Within SCAN, Li2Mg2SbBi (space group P4mm) is found to have a volume of 24.7 Å³/atom.
Zr2CoNi (space group P2_1/m) (pressure: 4 GPa) was studied in EAM (force field) (remark: doubtful: it relaxed to a cell whose proportions differ from the given one's by over 8%), where its volume equals 15.6 Å³/atom.
K2YBiSe4 (space group P2/m) was studied in r2SCAN meta-GGA, where its volume equals 29.8 Å³/atom.
Within HSE06 hybrid DFT, FeBi2 (space group Pnnm) (remark: doubtful: the cell isn't fully relaxed) is found to have a volume of 26.1 Å³/atom.
TiWCoPt (space group Pmmm) was studied in HSE06 hybrid DFT, where its volume equals 13.9 Å³/atom.
CrAu4 (space group C2/m) (biaxially strained by +3% in the (001) plane) was studied in DFT (PBEsol), where its volume equals 16.8 Å³/atom.
Ti3Se2S4 (space group C2/m) (pressure: 4 GPa) was studied in r²SCAN+D3(BJ), where its volume equals 18.4 Å³/atom.
Within DFT-LDA, NbRh (space group P4/mmm) (biaxially strained by +1.6% in the (100) plane) is found to have a volume of 15.3 Å³/atom. In experiments on unstrained NbRh (P4/mmm), the volume is 15.38 Å³/atom (diffraction).